DFT results

NbO6RuSr2 in No. 123 / SevenNet-0 (machine-learned potential) / formation energy: -2.36 eV/atom
C2Ge2PbSi3 in No. 156 / LDA / density of states within about 0.2 eV of the Fermi level: 0.206 states/eV per atom
C2HfSn in No. 8 / HSE06@PBE / computed smallest direct gap: 2.806 eV
ordered Hf0.5Zr0.5C in No. 123 / LDA / lowest optical phonon at the zone centre (negative if imaginary): 188.9 cm⁻¹
CsEuGa4H4 in No. 10 / GGA-PBEsol / volume: 17.0 Å³/atom
TiSiC2 in P3m1 / GGA-PBE / hole mass (harmonic mean over directions): 0.397 m_e / shear modulus (Hill average): 80.49 GPa / Young's modulus (Hill average): 209.4 GPa / elastic constant C11: 332.5 GPa / elastic constant C12: 114.2 GPa
Bi2GeSb2Se7 in No. 156, +1% biaxial (0001) strain at constant perpendicular cell length / HSE06@PBE (remark: doubtful: the step to a band edge, which was taken from another method's bands, may not hold here) / computed smallest direct gap: 0.358 eV
rutile germanium dioxide in No. 136, +1.5% strain along [001], no Poisson relaxation / GGA-PBEsol (remark: without LO-TO splitting) / highest zone-center phonon: 800 cm-1 [lab value: unstrained GeO2 (rutile-type, P42/mnm): highest zone-centre phonon = 873 cm⁻¹ (300 K, micro-Raman spectroscopy)]
tellurium in No. 221 / LDA / bulk modulus: 59 GPa [lab value: Te (P3221): bulk modulus = 19 GPa]
ordered In0.5Al0.5P in No. 160, +1.2% [11-20] uniaxial strain / SevenNet-l3i5 (machine-learned potential) / energy relative to the unstrained cell: 0.988 meV/atom / uniaxial stress, positive in tension: 1.130 GPa
C4HfMoTa2 in No. 160, -1.5% [1-100] uniaxial strain / MACE-MPA-0 (machine-learned potential) / energy relative to the unstrained cell: 3.794 meV/atom / uniaxial stress, positive in tension: -7.220 GPa
Fe4Co3Ni in I4/mmm / rVV10 / magnetic moment: 2.08 μB/atom
CdMnO2 in No. 12, +1.6% [100] uniaxial strain / PET-OMat-S (machine-learned potential) / volume: 12.6 Å³/atom
LaLuSe3 in P21/m / MACE-MPA-0+D3(BJ) (machine-learned potential) (remark: doubtful: it relaxed to a cell whose proportions differ from the given one's by over 8%) / volume: 27.6 Å³/atom
cadmium antimonide in No. 61, +1.5% (001) biaxial strain / vdW-DF-C09 / volume: 29.2 Å³/atom [lab value: unstrained CdSb (Pbca): volume = 28.46 Å³/atom (diffraction)]
ordered Si0.5Ge0.5 in No. 6, -2% [001] uniaxial strain / GGA-PBEsol / lattice constant a: 6.787 Å / lattice constant b: 3.957 Å / lattice constant c: 6.663 Å / density: 3.945 g/cm³ / mean distance to the nearest neighbour: 2.374 Å / shortest distance from Si to its first shell of neighbours: 2.355 Å
cuprous oxide in No. 224, +3% [110] uniaxial strain / GGA-PBEsol / lowest optical phonon at the zone centre (negative if imaginary): 60.22 cm⁻¹
AgIn in P-6m2, +2% biaxial strain in the (11-20) plane, other dimensions held / MACE-MPA-0 (machine-learned potential) / energy relative to the unstrained cell: 6.170 meV/atom / mean in-plane stress, positive in tension: 2.119 GPa
α-magnesium hydride in No. 136 / r²SCAN / volume: 10.0 Å³/atom [lab value: volume = 10.27 Å³/atom (diffraction)]
RuCoIrSi6 in P3m1 / PET-OMat-S (machine-learned potential) / volume: 14.6 Å³/atom
BiSb3SeTe5 in No. 44, +0.75% (001) biaxial strain / GGA-PBEsol / density of states within about 0.2 eV of the Fermi level: 0.583 states/eV per atom / energy relative to the unstrained cell: 0.851 meV/atom / mean in-plane stress, positive in tension: 0.566 GPa
beta-NOTa in No. 14 / MS2 (remark: doubtful: it includes the strain energy of another functional's geometry) / formation energy: -2.01 eV/atom
Mg3SSe2 in No. 119 / optB88-vdW / volume: 25.8 Å³/atom
L12 AuCu3 / GGA-PBE / density of states within about 0.2 eV of the Fermi level: 0.286 states/eV per atom / mean Fermi velocity: 8.292 10⁵ m/s